## hcp nickel in P6₃/mmc, +1.5% shear strain between [1-100] and [11-20]
ADP (force field) results
energy relative to the unstrained cell: 0.589 meV/atom
shear stress: 1.149 GPa

## SrZrSe2 in P63/mmc
SevenNet-l3i5 (machine-learned potential) results
elastic constant C44: 47.11 GPa
Poisson's ratio (Hill average): 0.273
longitudinal speed of sound in a polycrystal: 4.381 km/s
transverse speed of sound in a polycrystal: 2.448 km/s
elastic Debye temperature: 277.6 K

## Sc2NiZn in Amm2, on the lattice of Y2NiZn
r²SCAN results
remark: without LO-TO splitting
highest zone-center phonon: 202 cm-1

## orthorhombic cesium lead tribromide in Pnma, +1.6% uniaxial strain along [001]
r2SCAN+rVV10+SOC results
theoretical band gap: 2.8 eV

## KAsF4 in C2
r²SCAN results
volume: 17 Å³/atom

## Al4PAs3 in R3m
GGA-PBEsol results
hole mass (harmonic mean over directions): 0.272 m_e
shear modulus (Hill average): 40.89 GPa
Young's modulus (Hill average): 104.0 GPa
elastic constant C11: 138.2 GPa
elastic constant C12: 48.69 GPa

## K₃AgCl₄ in Cmmm, on the lattice of K3NaCl4
G0W0+BSE results
binding energy of the lowest direct exciton: 1.599 eV
refractive index at 589 nm with excitons: 1.695

## NaRbTe in F4̄3m
HSE results
density: 3.025 g/cm³
mean distance to the nearest neighbour: 3.479 Å
lattice constant a: 8.033 Å
mean distance from the Na site to its 4 nearest neighbours: 3.479 Å

## mercury(II) bromide in P3m1
vdW-DF3-opt1 results
volume: 29 Å³/atom
experiment: HgBr2 (Cmc21): volume 32.73 Å³/atom (diffraction)

## Ga₂Se₂Te in R3m, on the lattice of Sb2Se2Te
rVV10 results
remark: without LO-TO splitting
highest zone-center phonon: 170 cm-1

## HfPdSi in Pnma
PET-OMAD-S (machine-learned potential) results
shear modulus (Hill average): 90.00 GPa
Young's modulus (Hill average): 228.5 GPa
Poisson's ratio (Hill average): 0.270
longitudinal speed of sound in a polycrystal: 5.096 km/s
transverse speed of sound in a polycrystal: 2.862 km/s
elastic Debye temperature: 378.1 K

## HfZr₂TiN₂ in Pm
SevenNet-l3i5 (machine-learned potential) results
volume: 15 Å³/atom

## ordered Hg₀.₂₅Zn₀.₇₅Se in P4̄3m, on the lattice of HgZn3S4
r²SCAN results
mean distance to the nearest neighbour: 2.371 Å
mean distance from the Se site to its 4 nearest neighbours: 2.393 Å

## La₂ZnSi in Fm3̄m
r2SCAN+D3(BJ) results
density of states within about 0.2 eV of the Fermi level: 0.578 states/eV per atom
mean Fermi velocity: 4.211 10⁵ m/s

## L12 TiPd₃, -1.5% biaxial strain in the (111) plane
OFR2 results
mean Fermi velocity: 2.315 10⁵ m/s
energy relative to the unstrained cell: 9.145 meV/atom
mean in-plane stress, positive in tension: -6.789 GPa

## ordered Mg₀.₅Zn₁.₅Ag in P6/mmm
r²SCAN results
volume: 17 Å³/atom

## Y₂Sc₂Sn₂N in I4/mmm
GGA-PBEsol results
theoretical band gap: 0.0 eV

## layered LiMoO2 in R-3m, at 6 GPa
r²SCAN results
lattice constant a: 2.745 Å
lattice constant c: 15.84 Å
density: 6.503 g/cm³
mean distance to the nearest neighbour: 2.040 Å
shortest distance from Li to its first shell of neighbours: 2.018 Å
longest distance from Li to its first shell of neighbours: 2.018 Å
experiment: LiMoO2 (R-3m) at ambient pressure: a = 2.866, c = 15.474 Å (neutron powder diffraction)

## Ti₅Pt₃ in Im3̄m
GGA-PBEsol results
volume: 15 Å³/atom

## Ca2ScO3 in Immm
r²SCAN results
lattice constant a: 3.270 Å
lattice constant b: 4.667 Å
lattice constant c: 9.931 Å
density: 3.793 g/cm³
mean distance to the nearest neighbour: 2.279 Å

## manganese aluminum in P4/mmm
r²SCAN results
magnetic moment: 1.6 μB/atom

## Ca₂CdSO₆ in R3̄
PET-OMat-S (machine-learned potential) results
shear modulus (Hill average): 39.89 GPa
Young's modulus (Hill average): 108.1 GPa
Poisson's ratio (Hill average): 0.355
longitudinal speed of sound in a polycrystal: 6.222 km/s
transverse speed of sound in a polycrystal: 2.948 km/s
elastic Debye temperature: 436.2 K

## Sr2Au in Pnnm, +2.4% biaxial strain in the (010) plane, other dimensions held
HSE results
remark: without LO-TO splitting
highest zone-center phonon: 118 cm-1

## SrAl2GaGe in Imm2
r²SCAN results
density of states within about 0.2 eV of the Fermi level: 0.293 states/eV per atom
Drude plasma energy (mean over directions): 4.866 eV
resistivity times mean free path, ρλ (mean over directions): 18.91 10⁻¹⁶ Ω m²